1. ordered AlP0.6As0.4 [Imm2], (100)-oriented surface, 7.9-Å-thick slab: HSEsol electron affinity 4.17 eV
2. ordered Zr0.5Ti0.5O2 [I-4m2], Bi dopant on a Ti site, 1 out of 5: GGA-PBEsol net spin moment of the cell 1 μB, largest spin moment on one atom 0.180 μB
3. ordered Zr0.5Ti0.5C [R-3m]: DFT-LDA density of states within about 0.2 eV of the Fermi level 0.154 states/eV per atom, mean Fermi velocity 5.450 10⁵ m/s
4. ZrSnHf4O12 [I222]: mBJ electron effective mass 2.80 electron masses
5. Nb4WCN4 [P3m1], P substituting for C, 1 in 4: r2SCAN+SOC density of states within about 0.4 eV of the Fermi level 0.189 states/eV per atom
6. YScGaN3 [P3m1], neutral missing N atom (next to 3 Ga and 3 Y), -3% biaxial (0001) strain, 24-atom supercell, elemental reference states: WC (remark: doubtful: it includes the strain energy of another functional's geometry) formation energy 2.88 eV
7. InBTeF4 [F-43m]: GGA-PBE lattice constant a 7.725 Å, density 4.743 g/cm³, mean distance to the nearest neighbour 1.928 Å, shortest distance between two atoms 1.414 Å
8. ordered Hf0.5Zr0.5O2 [I41/a], neutral missing Zr atom, calculated in a cell of 24 atoms: WC calculated widest gap near the Fermi level 3.464 eV, calculated gap between filled and empty levels 0.000 eV
9. MgCdS2 [P3m1], (11-20) surface, 6.2 Å film: PBE+D3(BJ) (remark: doubtful: it includes the strain energy of another functional's geometry) surface energy 0.63 J/m²
10. Au2O3 [Fdd2], (010) surface, 6.4 Å film: GGA-PBEsol ionization energy 6.54 eV
11. CaCuP [P63/mmc]: r²SCAN lattice constant a 4.014 Å, lattice constant c 7.900 Å, density 4.054 g/cm³, mean distance to the nearest neighbour 2.560 Å, shortest distance between two atoms 2.318 Å; vs measured: a = 4.056, c = 7.805 Å (powder XRD)
12. PdNiGe2 [Pmn21]: r²SCAN formation energy -0.30 eV per atom
13. TaWMo2S8 [P3m1]: rev-vdW-DF2 formation energy -1.05 eV per atom
14. ordered W0.5Mo0.5SSe [Cm], isolated sheet, N = 2 layers: PET-OMat-S+D3(BJ) (machine-learned potential) cleavage energy 0.55 J/m²
15. Hf5C2N3 [C2/m]: GGA-PBE density of states within about 0.4 eV of the Fermi level 0.224 states/eV per atom
16. CrTaO4 [I41md], (110)-oriented surface, 9.3-Å-thick slab: GGA-PBEsol largest spin moment on one atom 2.270 μB
17. α-cristobalite SiO2 [P43212], (001)-oriented surface, 5.3-Å-thick slab: GGA-PBEsol electron affinity 4.27 eV; vs measured: SiO2 (amorphous): electron affinity 0.9 eV (298 K)
18. InBAl2SbP3 [Pmm2]: SevenNet-0 (machine-learned potential) volume 21.3 Å³ per atom
19. ordered InAl0.5Ga0.5O3 [R3]: r²SCAN calculated band gap 2.74 eV
20. Na7Al3O8 [P-1], neutral missing Na atom (site 4 of 7), calculated in a cell of 36 atoms: r²SCAN calculated widest gap near the Fermi level 3.517 eV, calculated gap between filled and empty levels 0.000 eV
21. HfSTe [P3m1], neutral S-on-Te antisite, 27 atoms per supercell, pure elements as reference: PBE+D3(BJ) formation energy -1.28 eV
22. ordered Si0.5Sn0.5 [P63mc], (10-10)-oriented surface, 3.7 Å layer with hydrogen surface passivation: GGA-PBE distance between the film's outermost nuclei other than H 1.171 Å, shortest distance between two atoms other than H 2.593 Å
23. RhNiAs [P4/nmm], neutral As vacancy, 24-atom cell, from the pure elements: PET-OMat-S (machine-learned potential) formation energy 2.98 eV
24. beta-Ag2Te [P21/c]: PET-OMat-S (machine-learned potential) formation energy -0.06 eV per atom; vs measured: formation enthalpy -37.3 kJ/mol, or -0.129 eV per atom
25. Zr3O [P6322], neutral O interstitial, 24-atom cell, Zr-rich: GGA-PBE (remark: doubtful: it includes the strain energy of another functional's geometry) formation energy 0.31 eV
26. Na2PdC2 [P-3m1], Ag dopant on a Pd site, 1 out of 6: HSE calculated widest gap near the Fermi level 1.084 eV, calculated gap between filled and empty levels 0.000 eV; vs measured: undoped Na2PdC2 (P-3m1): smallest direct gap 2.09 eV (powder, diffuse reflectance)
27. KTlAg6Se4 [Cm]: GGA-PBE energy of mixing from KAg3Se2 and TlAg3Se2 in the C2/m structure -0.565 meV/atom
28. RuPt3 [Imm2]: GGA-PBEsol volume 14.6 Å³ per atom
29. ordered Cd0.5Zn0.5Te [R3m], (11-20)-oriented surface, 4.5-Å-thick slab: PW91 surface energy 0.20 J/m²
30. ordered WS0.5Se0.5Te [P3m1], neutral Te-on-W antisite (next to 3 S and 3 Te), calculated in a cell of 24 atoms: r2SCAN+rVV10 mean outward shift of the defect site's first shell of neighbours 0.247 Å, largest shift of a host atom 0.532 Å
31. ordered Mg0.6Zn0.4O [C2/m], (100)-oriented surface, 8.6-Å-thick slab: GGA-PBE (remark: doubtful: it includes the strain energy of another functional's geometry) surface energy 2.90 J/m²
32. ordered Mg0.5Zn0.5O [Pmn21], (100)-oriented surface, 8.3-Å-thick slab: GGA-PBE ionization energy 5.75 eV